Calculated properties

Task: estimate the DFT (r2SCAN) result for MgPbSSe (R3m).
Answer: elastic Debye temperature 271.0 K

Q: What does DFT (PBEsol) give for tetragonal Ag1 Fe1 S2 (I-4)?
A: The net magnetic moment is 0.00 μB per atom.

Task: estimate the hybrid DFT (HSE06) result for tetragonal Au8 Mo1 (I4/mmm).
Answer: volume 17.7 Å³ per atom

When SrAuSn (Pnma) is measured, the volume is 25.91 Å³/atom (diffraction).
Task: estimate the DFT (PBEsol) result for SrAuSn (P4/nmm).
Answer: volume 27.5 Å³ per atom

Q: What does SG4 give for TiMoN (P4/nmm)?
A: The density of states within about 0.2 eV of the Fermi level is 0.623 states/eV per atom, the shear modulus (Hill average) is 127.9 GPa, the Young's modulus (Hill average) is 330.6 GPa, the elastic constant C11 is 437.6 GPa, the elastic constant C12 is 120.5 GPa and the elastic constant C13 is 201.9 GPa.

Task: estimate the HISS result for orthorhombic Au4 Ca1 La1 Pd6 (Immm).
Answer: volume 19.4 Å³ per atom

Q: What does RS-DDH give for tetragonal Cl1 Li2 Rb1 Se1 (I4mm) (fixed CsLi2SeCl cell)?
A: The calculated band gap is 4.83 eV.

Q: What does DFT (r2SCAN) give for cubic H6 Mg1 Rb1 Rh1 (F-43m) (remark: doubtful: two programs disagree under PBEsol)?
A: The lowest optical phonon at the zone centre (negative if imaginary) is -223.5 cm⁻¹.

Task: estimate the DFT (LDA) result for tetragonal Al2 As2 Ga1 Sb1 (I-4m2).
Answer: lowest optical phonon at the zone centre (negative if imaginary) 65.25 cm⁻¹

Q: What does Stillinger-Weber (force field) give for rhombohedral Cd2 Hg2 Se5 Zn1 (R3m) (+1.2% isotropic strain within the (10-10) plane)?
A: The volume is 27.1 Å³ per atom.

Experimentally, CaTe (Fm-3m) has a volume of 31.93 Å³/atom (diffraction).
Q: What does DFT (r2SCAN) give for rocksalt CaTe?
A: The volume is 32.6 Å³ per atom.

Task: estimate the DFT (r2SCAN) result for orthorhombic As1 In5 Sb4 (Imm2).
Answer: formation energy -0.26 eV per atom